| Formula | Space group | System | Functional | Remark | Magnetic moment per atom [Bohr magnetons per atom] | lab value |
|---|---|---|---|---|---|---|
| (001)-oriented MoNaF6 surface | Fm-3m, #225 | 8.4 Å thin film | HSE06 | - | 0.12 | - |
| (110)-oriented IrMnCrSi surface | F-43m, #216 | 8.2 Å thin film | r2SCAN | doubtful | 1.03 | - |
| NiCoRu | C2/m, #12 | - | SOGGA | - | 0.56 | - |
| (100)-oriented V3Sc2O8 surface | C2/m, #12 | 9.9 Å thin film | HSE06 | - | 0.38 | - |
| (110)-oriented GaCoRuMn surface | F-43m, #216 | 4.1 Å thin film | HSE06 | - | 1.87 | - |
| VMoSe2Te2 | Pm, #6 | freestanding sheet, 2-layer | HSE06 | - | 0.17 | - |
| V2Sn3Se10 | C2/m | sheet, 1 layer | r2SCAN | - | 0.14 | - |
| MnIr2Ni6 | P-1 | (001) surface, 16.2 Å film | r2SCAN+rVV10 | not the ground state | 0.99 | - |
| (100)-oriented Pt2PuSi2 surface | P4/nmm, #129 | 6.3 Å thin film | PBEsol | not the ground state | 1.13 | - |
| dimanganese arsenide | - | (110)-oriented slab, approx. thickness 8 Å, Cu instead of the outermost Mn | r2SCAN | - | 1.01 | - |
| Ta2FeS6 | C2/m, #12 | freestanding sheet, 2-layer | r2SCAN+rVV10 | - | 0.28 | - |
| TiNaCs2F6 | Fm-3m, #225 | - | r2SCAN | - | 0.10 | - |
| (100)-oriented Ag2Au8Cr surface | P-1, #2 | 9.8 Å thin film | r2SCAN | not the ground state | 0.38 | - |
| Zn2CuP2O8 | P-1, #2 | - | BEEF-vdW | - | 0.08 | - |
| Pt2PdCr | P4/mmm, #123 | - | r2SCAN | - | 0.73 | - |
| Ti4In3 | - | (0001) film, about 12 Å thick ({0001} on the underlying hexagonal axes), with Mg for the outermost In | r2SCAN | doubtful | 0.57 | - |
| ZnCoFe | - | (110)-oriented slab, approx. thickness 10 Å, Rh instead of the outermost Co | r2SCAN | - | 1.35 | - |
| GaFeMn2 | F-43m, #216 | - | HISS | - | 2.57 | GaFeMn2 (tetragonal Heusler (D0_22-type), I4/mmm): saturation moment per atom = 0.1775 μB (5 K, magnetometry) |
| CuPtCeLaMg4 | Amm2, #38 | - | LDA | - | 0.08 | - |
| Pd6CoSb | P4/mmm, #123 | - | SOGGA11 | - | 0.39 | - |
| ZrFe4Si2 | P42/mnm | (001) surface, 9.2 Å film | HSE06 | - | 1.60 | - |
| VTeSe4 | C2/m, #12 | freestanding sheet, 3-layer | rVV10 | - | 0.17 | - |
| CrCs2F6 | - | (110)-oriented slab, approx. thickness 13 Å, Br instead of the outermost F | PBEsol | - | 0.24 | - |
| (100)-oriented Cu2NpGe2 surface | I4/mmm, #139 | 4.0 Å thin film | r2SCAN | - | 0.81 | - |